[BEEF-vdW] triclinic Hg₂Ag₃CuSi₂S₈ [P1, No. 1]: electron band mass = 0.18 m₀
[DFT-HSE06] cubic PdCs₂H₆ [Fm-3m, No. 225]: calculated Eg (direct) = 4.417 eV, GH = 5.47 GPa, E_Hill = 14.30 GPa, elastic stiffness c11 = 19.83 GPa, elastic stiffness c12 = 8.52 GPa, elastic stiffness c44 = 5.36 GPa
[DFT-HSE06] tetragonal InCs₃F₆ [I4/mmm, No. 139], constrained to the Cs₃TlF₆ lattice: threshold energy for strong absorption (10 per micrometer) = 8.100 eV, reflectivity at 589 nm = 3.372 %, refractive index n (λ = 589 nm) = 1.450, extinction coefficient k at 589 nm = 0.000, refractive index n (λ = 193 nm) = 1.564, extinction coefficient k at 193 nm = 0.000
[PET-OMAD-S+D3(BJ) (machine-learned potential)] monoclinic GaAl₅In₂Te₄S₄ [Cm, No. 8], (100) in-plane biaxial strain of +3.6%: average volume per atom = 25 A^3/atom
[PET-OMat-S (machine-learned potential)] tetragonal SnNi₂Ir [P4/mmm, No. 123]: average volume per atom = 14 A^3/atom
[OFR2] tetragonal Cu₂Co₂MoTa₃ [P4mm, No. 99]: N(E) within ~0.2 eV of EF = 0.619 states/eV per atom, spin polarization ratio near the Fermi energy = 15.71 %, maximum site-projected spin moment = 0.955 Bohr magnetons
[r²SCAN+SOC] tetragonal SnAlV₄ [I422, No. 97], constrained to the Ta₄AlSn lattice: N(E) within ~0.2 eV of EF = 0.815 states/eV per atom
[WC] cubic MnCrVGe [F-43m, No. 216], ε_[110] = -3.6%, uniaxial (remark: doubtful: differences from other cells or methods may come from unequal k-meshes, smearings or other settings): total magnetic moment per atom = 0.4 Bohr magnetons per atom
[optB86b-vdW] MAX-phase GaMo₂C, ε_[11-20] = +0.75%, uniaxial: calculated bandgap = 0.0 eV [measured: unstrained GaMo2C (P63/mmc): band gap = 0 eV (a metal, no gap)]
[DFT-r2SCAN] rutile vanadium dioxide, ε_[110] = -0.75%, uniaxial: N(E) within ~0.2 eV of EF = 0.457 states/eV per atom, spin polarization ratio near the Fermi energy = 100 %, maximum site-projected spin moment = 0.964 Bohr magnetons, strain energy = 0.820 meV/atom, σ (uniaxial, tension positive) = -3.680 GPa
[OFR2] monoclinic AuAsSe₄ [C2/c, No. 15]: calculated Eg (direct) = 0.745 eV
[DFT-r2SCAN] R-niobium pentoxide, (010) in-plane biaxial strain of +2%: calculated Eg (direct) = 3.255 eV [measured: unstrained Nb2O5 (orthorhombic, Pbam): band gap = 3.5 eV]
[DFT-HSE06] tetragonal SnMnAg₂S₄ [I-4, No. 82]: electron band mass = 0.23 m₀
[SevenNet-0 (machine-learned potential)] Ni12AlBi3 [P4/mmm]: elastic stiffness c44 = 52.33 GPa, Poisson's ratio (Voigt–Reuss–Hill average) = 0.348, isotropic aggregate VP = 4.422 km/s, transverse wave speed cT in a polycrystalline solid = 2.135 km/s, Debye temperature from elastic constants = 302.0 K
[r²SCAN+D3(BJ)] rhombohedral Sb₂Sc₂Se₃Te₃ [R3m, No. 160], (0001) in-plane biaxial strain of -0.5%: average volume per atom = 28 A^3/atom
[DFT-PBEsol] tetragonal Ni₄PtRu₂Mn [P4/mmm, No. 123]: density = 11.96 g/cc, average distance from each atom to its closest neighbor = 2.543 Å, lattice constant a = 3.649 Å, c-axis length = 7.165 Å, ⟨dNN⟩ (Ru site, 12-fold coordination) = 2.565 Å
[DFT-PBEsol] orthorhombic AlCu₂Pt₂Co [Fmm2, No. 42], at 12 GPa: N(E) within ~0.2 eV of EF = 0.778 states/eV per atom, spin polarization ratio near the Fermi energy = -26.24 %, maximum site-projected spin moment = 0.964 Bohr magnetons
[DFT-r2SCAN] rhombohedral PtCsF₆ [R-3m, No. 166], -3% strain along [1-100], no Poisson relaxation: strain energy = 3.119 meV/atom, σ (uniaxial, tension positive) = -1.390 GPa
[PET-OMAD-S (machine-learned potential)] triclinic Cd₂AuAg₃O₈ [P-1, No. 2]: average volume per atom = 12 A^3/atom
[DFT-PBEsol] rhombohedral Al₂In₃As₄Sb [R3m, No. 160]: average volume per atom = 27 A^3/atom
[DFT-HSE06] rhombohedral Cu₃Mg₂SbO₆ [R-3c, No. 167]: calculated Eg (direct) = 2.501 eV
[DFT-r2SCAN] Pb3SnMgTe5 [R3m], -3% uniaxial strain along [11-20]: avg. transverse strain εT = 1.794 %
[PET-MAD-S 1.6 (machine-learned potential)] tetragonal Cs₂SF₂Br₄ [I4/mmm, No. 139]: average volume per atom = 32 A^3/atom
[DFT-r2SCAN] orthorhombic Ga₂AlAgBa [Imm2, No. 44], constrained to the BaAgInGa₂ lattice: calculated bandgap = 0.0 eV